DFT results

## tetragonal KInSe₂ in I4/mcm, no. 140
HSE06 results
calculated band gap: 2.57 eV
observed: KInSe2 (C2/c): band gap = 2.71 eV (film, UV/visible spectroscopy)

## Ti3W3Al2 in R32
PBEsol results
remark: without LO-TO splitting
highest zone-center phonon: 338 cm-1

## orthorhombic LiC in Immm, no. 71, (001) plane strained biaxially by -0.8%
LDA results
volume: 10.8 Å³/atom
observed: unstrained LiC (Immm): volume = 11.99 Å³/atom (diffraction)

## trigonal Pt₃Ni₂ in P3̄m1, no. 164
PBEsol results
formation energy: 0.18 eV/atom

## cubic AgCo₂Ge in Fm3̄m, no. 225, at the lattice parameters of LiCo₂Ge
LDA (VWN) results
density of states within about 0.2 eV of the Fermi level: 0.806 states/eV per atom
mean Fermi velocity: 2.490 10⁵ m/s
largest spin moment on one atom: 0.000 μB

## trigonal GaAl₂NP₂ in P3m1, no. 156
PBE results
formation energy: -0.46 eV/atom

## cubic ordered AlSb₀.₂₅As₀.₇₅ in P4̄3m, no. 215
revPBE+D3(BJ) results
remark: doubtful: it includes the strain energy of another functional's geometry
formation energy: -0.26 eV/atom

## cubic BAs in F-43m, +4.5% uniaxial strain along [111], other dimensions held
HSE06@PBE results
calculated smallest direct gap: 3.240 eV
observed: unstrained BAs (zinc blende, F-43m): smallest direct gap = 4.12 eV (300 K, spectroscopic ellipsometry)

## tetragonal HgZn₂SSe₂ in I4̄m2, no. 119
optB88-vdW results
volume: 23.8 Å³/atom

## D022 VAl₃ in I4/mmm, no. 139
PBE results
mean Fermi velocity: 2.113 10⁵ m/s

## trigonal TiNbN in P3m1, no. 156
LDA results
calculated band gap: 0.00 eV

## tetragonal ordered Cd₀.₅Zn₀.₅S in P4̄m2, no. 115
PBE results
calculated band gap: 1.36 eV

## cubic Ba₄S₃O in Pm3̄m, no. 221
PET-OMAD-S (machine-learned potential) results
elastic Debye temperature: 257.5 K

## trigonal ordered In₀.₅Al₀.₅P in P3m1, no. 156, (0001) plane strained biaxially by -1.6%
GW (G₀W₀@PBE) results
calculated smallest direct gap: 2.333 eV
observed: In0.5Al0.5P (zincblende random alloy, F-43m): smallest direct gap = 2.6 eV (film, low-temperature optical absorption)

## tetragonal CSi₇ in P4̄m2, no. 115
PBEsol results
density: 2.509 g/cm³
mean distance to the nearest neighbour: 2.211 Å
lattice constant a: 3.642 Å
lattice constant c: 10.41 Å
mean distance from the C site to its 4 nearest neighbours: 2.062 Å

## tetragonal PbTiO₃ in P4mm, no. 99, (001) plane strained biaxially by +3%
optB88-vdW results
calculated smallest direct gap: 1.826 eV